First-principles data

PET-OMat-S (machine-learned potential) run on MnFeCoSn in F-43m (remark: without LO-TO splitting) finished: highest phonon wavenumber at q = 0 (without LO–TO splitting) = 248 1/cm
PET-OMat-S+D3(BJ) (machine-learned potential) run on cubic cesium lead fluoride in Pm-3m (remark: without LO-TO splitting) finished: highest phonon wavenumber at q = 0 (without LO–TO splitting) = 171 1/cm
PBEsol run on rhombohedral InGa2AlO6 in R3 (remark: without LO-TO splitting) finished: highest phonon wavenumber at q = 0 (without LO–TO splitting) = 670 1/cm
MACE-MPA-0+D3(BJ) (machine-learned potential) run on orthorhombic GaAlSe3 in Pmn2_1 (remark: without LO-TO splitting) finished: highest phonon wavenumber at q = 0 (without LO–TO splitting) = 400 1/cm
r2SCAN run on tetragonal potassium tetrabromoplatinate(II) (K2PtBr4) in P4/mmm (remark: without LO-TO splitting) finished: highest phonon wavenumber at q = 0 (without LO–TO splitting) = 226 1/cm; vs experiment: highest zone-centre phonon 232 cm⁻¹ (powder, far-infrared transmission)
LDA run on Ga2SeTe2, sheet, at the lattice parameters of Sb2SeTe2 (remark: without LO-TO splitting) finished: highest phonon wavenumber at q = 0 (without LO–TO splitting) = 179 1/cm
CHGNet 0.3.0 (machine-learned potential) run on vanadium ditelluride (VTe2), sheet (remark: without LO-TO splitting) finished: highest phonon wavenumber at q = 0 (without LO–TO splitting) = 230 1/cm
PET-OMat-S (machine-learned potential) run on tetragonal Cu2CdPbTe4 in I-42m (remark: without LO-TO splitting) finished: highest phonon wavenumber at q = 0 (without LO–TO splitting) = 161 1/cm
PET-MAD-S 1.6+D3(BJ) (machine-learned potential) run on trigonal copper aluminum ditelluride (CuAlTe2) in P3m1, ε_biax = -1% in the (0001) plane (remark: without LO-TO splitting) finished: highest phonon wavenumber at q = 0 (without LO–TO splitting) = 385 1/cm
PET-OMat-S (machine-learned potential) run on orthorhombic IrCo2Ni in Pmm2 (remark: without LO-TO splitting) finished: highest phonon wavenumber at q = 0 (without LO–TO splitting) = 261 1/cm
GFN1-xTB (tight binding) run on tetragonal PbSi3Ge4 in P-4m2 (remark: without LO-TO splitting) finished: highest phonon wavenumber at q = 0 (without LO–TO splitting) = 312 1/cm
MACE-MPA-0 (machine-learned potential) run on Ba4InNbO8 in C2/m (remark: without LO-TO splitting) finished: highest phonon wavenumber at q = 0 (without LO–TO splitting) = 684 1/cm
PBE+D3(BJ) run on zinc-blende beryllium selenide in F-43m, uniaxially strained by -2.4% along [111] (remark: without LO-TO splitting) finished: highest phonon wavenumber at q = 0 (without LO–TO splitting) = 542 1/cm; vs experiment: BeSe (F-43m): highest zone-centre phonon 501 cm⁻¹ (film, Raman scattering)
SevenNet-l3i5 (machine-learned potential) run on cubic InPb2BiO6 in Fm-3m (remark: without LO-TO splitting) finished: highest phonon wavenumber at q = 0 (without LO–TO splitting) = 714 1/cm
SevenNet-l3i5 (machine-learned potential) run on tetragonal ScAlSb2 in P4/mmm (remark: without LO-TO splitting) finished: highest phonon wavenumber at q = 0 (without LO–TO splitting) = 202 1/cm
non-SCC DFTB (tight binding) run on α-cristobalite silica, uniaxial ε_[001] = -1.5%, ε_⊥ = 0 (remark: without LO-TO splitting) finished: highest phonon wavenumber at q = 0 (without LO–TO splitting) = 1174 1/cm; vs experiment: unstrained SiO2 (P41212): highest zone-centre phonon 1196 cm⁻¹ (powder, infrared spectroscopy)